DFT results

Task: estimate the rev-vdW-DF2 result for SbS2 [C2/m] ((001) plane strained biaxially by -1.5%).
Answer: hole mass (harmonic mean over directions) 0.316 m_e, energy relative to the unstrained cell 3.325 meV/atom and mean in-plane stress, positive in tension -1.487 GPa

Task: estimate the HSE06 result for Ag2Au6BiSb [C2].
Answer: density of states within about 0.2 eV of the Fermi level 0.302 states/eV per atom

Task: estimate the PBEsol result for Nb8Pb [I4/mmm].
Answer: elastic constant C33 246.8 GPa, elastic constant C44 52.48 GPa, Poisson's ratio (Hill average) 0.390, longitudinal speed of sound in a polycrystal 4.767 km/s, transverse speed of sound in a polycrystal 2.028 km/s and elastic Debye temperature 259.3 K

Task: estimate the PBEsol+DMFT result for Rb2CrCl2Br2 [I4/mmm] (in the Rb2MgCl2Br2 lattice).
Answer: largest lasting moment of a d shell in the paramagnet 3.941 μB and largest instantaneous moment of a d shell 4.002 μB

Q: What does HSE06 give for trirutile-type magnesium tantalate ((001) plane strained biaxially by -1.5%)?
A: The calculated band gap is 4.54 eV.
Experiment gives unstrained MgTa2O6 (P42/mnm) a band gap of 4.28 eV (absorption edge in optical transmission).

Task: estimate the HSE06 result for AlMo5 [Cmmm] ((010) plane strained biaxially by +0.75%).
Answer: density of states within about 0.2 eV of the Fermi level 0.664 states/eV per atom, energy relative to the unstrained cell 2.154 meV/atom and mean in-plane stress, positive in tension 2.897 GPa

Task: estimate the HSE06 result for GaAlSTeSe [P1].
Answer: onset of strong absorption (10 per μm) 3.360 eV, reflectance at 589 nm 20.80 %, refractive index at 589 nm 2.677, extinction coefficient at 589 nm 0.000, refractive index at 193 nm 2.417 and extinction coefficient at 193 nm 2.213

Q: What does PBEsol give for Fe3CoNi8 [Cmmm]?
A: The lattice constant a is 4.913 Å, the lattice constant b is 14.73 Å, the lattice constant c is 3.512 Å, the density is 9.096 g/cm³, the mean distance to the nearest neighbour is 2.451 Å and the shortest distance from Fe to its first shell of neighbours is 2.439 Å.